Calculated properties

GeSb2Se4 (R-3m, no. 166), (10-11) slab, 3.5 Å thick; DFT-LDA; density of states N(E) averaged over approximately E_F ± 0.2 eV: 0.386 states/eV per atom
GaAlAsBi (R3m, no. 160), Pb(Ga), 1-in-7 replacement; DFT (PBE); density of states N(E) averaged over approximately E_F ± 0.4 eV: 0.156 states/eV per atom
WSiC2 (R3m, no. 160); DFT (PBE); cell volume per atom: 11.8 Å³ per atom
WNb (Cmmm), (100) surface, 11.2 Å film; WC; calculated energy gap: 0.00 eV
rock-salt HfC (Fm-3m), (110) surface, 9.7 Å film; DFT (PBE) (remark: doubtful); density of states at the Fermi energy: 0.324 states/eV per atom
NiGe, (001) film, about 9 Å thick, with Si for the outermost Ge; DFT (PBEsol); average nearest-neighbor distance: 2.289 angstrom; vertical height h between the lowest and highest atoms: 6.752 angstrom; distance from a substituted site to the nearest host atom in the film: 2.212 angstrom
Cs2AgInBr3Cl3 (Fmm2); PET-OMat-S+D3(BJ) (machine-learned potential); cell volume per atom: 31.3 Å³ per atom
elemental selenium (Se) (P3_121, no. 152), Vac(Se)×, 27-atom supercell, referenced to the pure elements; PBE+D3(BJ); defect formation enthalpy ΔH_f: 1.30 eV
antiperovskite InSc3C (Pm-3m, no. 221); DFT (PBE); bulk modulus B_0: 98 GPa
Al2Ga4P3SbAs2 (Cm, no. 8); DFT (PBEsol) (remark: doubtful: it includes the strain energy of another functional's geometry); formation energy referenced to the Cm phases of Ga4Al2P3As3 and Ga4Al2P3Sb3: 1.004 meV atom⁻¹
Cd3Se2Te (P6_3mc, no. 186), (10-10) slab, 3.8 Å thick; HSE06@PBE; calculated minimum direct energy gap: 2.232 eV
In3GaSe4 (indium gallium selenide) (Cm, no. 8); PBE+D4; effective mass of electrons: 0.07 m₀
MgZnGa4O8 (F-43m); HSE06@PBE; calculated largest spacing between adjacent energy levels near the Fermi level: 4.616 eV; calculated ε(lowest unoccupied) − ε(highest occupied): 4.616 eV; vs experimental value: Zn0.5Mg0.5Ga2O4 (alloy, spinel, Fd-3m): optical gap = 4.75 eV (single crystal, 298 K, direct, from α² extrapolation, optical absorption)
BaReO3 (barium rhenium oxide) (Pm-3m, no. 221); DFT (PBE) (remark: doubtful); density of states N(E) averaged over approximately E_F ± 0.4 eV: 0.569 states/eV per atom
silicon(IV) oxide (SiO2) (Cc, no. 9); PET-MAD-S 1.6 (machine-learned potential); cell volume per atom: 15.0 Å³ per atom; vs experimental value: volume = 14.65 Å³/atom (diffraction)
La2TeI2 (R-3m, no. 166), 2D sheet, 1-layer; revPBE+D3(BJ); density of states N(E) averaged over approximately E_F ± 0.2 eV: 0.476 states/eV per atom
GeSb2Se2Te2 (R3m, no. 160), 2D sheet, 1-layer; r²SCAN+rVV10 (remark: doubtful); ionization potential (IP): 5.25 eV
Hg-Sn compound HgSn3 (P6_3/mmc, no. 194), (0001) slab, 5.5 Å thick; DFT (r2SCAN) (remark: doubtful); density of states N(E) averaged over approximately E_F ± 0.2 eV: 0.497 states/eV per atom
Cs2SiF6 (Fm-3m), Ge substituting for Si, 1 in 4; DFT (PBE); substitution energy: 3.60 eV
TaGeC2 (P6_3mc, no. 186), (10-10) slab, 8.4 Å thick; r²SCAN+rVV10 (remark: doubtful: it includes the strain energy of another functional's geometry); surface energy σ: 1.85 J m⁻²
cubic stannous telluride, Li(i)×, Sn-rich case, periodic cell with 32 atoms; DFT (r2SCAN); defect formation enthalpy ΔH_f: -0.25 eV
double perovskite barium yttrium ruthenium oxide, Ca(Y), 1-in-4 replacement; DFT (PBEsol); lattice parameter a: 8.310 angstrom; mean dopant-site bond length (CN = 6): 2.245 angstrom; change in average atomic volume: -0.056 %
2H-tungsten(IV) sulfide; rev-vdW-DF2; cell volume per atom: 18.0 Å³ per atom; vs experimental value: volume = 17.68 Å³/atom (diffraction)
Ag3ClF2 (I4/mmm, no. 139); SCAN (remark: doubtful: it includes the strain energy of another functional's geometry); formation energy per atom: -0.92 eV per atom
Nb6O3SiC2 (C2); DFT (PBEsol); bulk modulus B_0: 251 GPa
Sb4Se3Te3 (C2/m, no. 12), 2D sheet, 1-layer; r²SCAN+D3(BJ) (remark: doubtful); harmonic average of the effective mass of holes over crystal directions: 0.887 m₀
Ga3AsSb2 (P3m1); PW91 (remark: doubtful); density of states N(E) averaged over approximately E_F ± 0.4 eV: 0.057 states/eV per atom
GeSi5N8 (Pm, no. 6), Vac(N)× (site 8 of 8), 28-atom simulation cell; DFT (r2SCAN) (remark: doubtful); largest atomic spin magnetic moment: 0.123 μ_B
orthorhombic germanium(II) selenide, 2D sheet, 3-layer-thick film; PBE+rVV10L; electron affinity (EA): 3.65 eV; vs experimental value: GeSe (Pnma): electron affinity = 4.27 eV (ionisation energy less the band gap)
B20 nickel monosilicide, (001) slab, 8.9 Å thick; DFT (PBE) (remark: doubtful: the average over energy may be far from the value at the Fermi level itself, and can even change the other way); density of states N(E) averaged over approximately E_F ± 0.2 eV: 0.336 states/eV per atom
SnGe2Se2Te (P3m1, no. 156), (11-20) slab, 6.2 Å thick; DFT (PBE); average nearest-neighbor distance: 2.609 angstrom; height difference between the highest and lowest nuclei in the film: 4.259 angstrom; minimum nearest-neighbour distance: 2.358 angstrom
boron nitride (BN), Vac(B)× in a sheet, 32-atom simulation cell; RPBE; net magnetic moment of the simulation cell (spin only): 3 μ_B; largest atomic spin magnetic moment: 0.553 μ_B